Computed values

With TPSS, we obtain for Sr2AuP (space group R-3m) a theoretical direct gap E_g,dir of 0.482 eV. With HSE06+D3(BJ), we obtain for Hf2Sn3S10 (space group P-3m1) (+3.6% shear strain between [11-20] and [0001]) a theoretical direct gap E_g,dir of 2.467 eV. Calculations on RuWO4 (space group I4_1md) with r2SCAN meta-GGA yield a theoretical direct gap E_g,dir of 0.703 eV. With vdW-DF2, we obtain for zinc-blende cadmium telluride (+2% biaxial strain in the (111) plane) (remark: doubtful: the gap is so narrow that the bands may be crossed or inverted) a theoretical direct gap E_g,dir of 0.126 eV. Experimentally, unstrained CdTe (zincblende, F-43m) has a band gap of 1.56 eV (300 K). With DSH, we obtain for SrPbS2 (space group R-3m) a theoretical direct gap E_g,dir of 2.708 eV. Calculations on AgTlS (space group P-6m2) with N12-SX yield a theoretical direct gap E_g,dir of 0.792 eV. Calculations on gallium phosphate (space group I-4) (+1% uniaxial strain along [110]) with PBEsol+D3 yield a theoretical direct gap E_g,dir of 5.032 eV. As measured, unstrained GaPO4 (P3121) has a band gap of 7.1 eV. Calculations on Rb2YSbTe4 (space group P2/m) with GW (G₀W₀@r2SCAN) yield a theoretical direct gap E_g,dir of 2.008 eV. With r2SCAN meta-GGA, we obtain for Cs2PbCl2At2 (space group I4/mmm) (-2% uniaxial strain along [110]) a theoretical direct gap E_g,dir of 2.623 eV. With HISS+SOC, we obtain for GeClBr (space group Pmn2_1) a theoretical direct gap E_g,dir of 3.200 eV. With WC, we obtain for zinc-blende beryllium sulfide (+1% biaxial strain in the (111) plane) a theoretical direct gap E_g,dir of 5.397 eV. With HSE06 hybrid DFT, we obtain for Si3GeSn2 (space group I-4m2) (+1% biaxial strain in the (001) plane) a theoretical direct gap E_g,dir of 0.730 eV. With r2SCAN+D3(BJ)-ATM, we obtain for MgGa4P4S (space group R3m) a theoretical direct gap E_g,dir of 1.642 eV. Calculations on Au2GeS3 (space group Cc) with GW (G₀W₀@HSE06) yield a theoretical direct gap E_g,dir of 1.119 eV. Calculations on MgAu2S4 (space group I4_1/a) with WC yield a theoretical direct gap E_g,dir of 0.952 eV. With DD-r2SCANH, we obtain for corundum-type indium sulfide (+1% biaxial strain in the (10-10) plane) a theoretical direct gap E_g,dir of 1.880 eV. In the lab, unstrained In2S3 (β, I41/amd) shows a smallest direct gap of 2.0 eV (300 K, optical).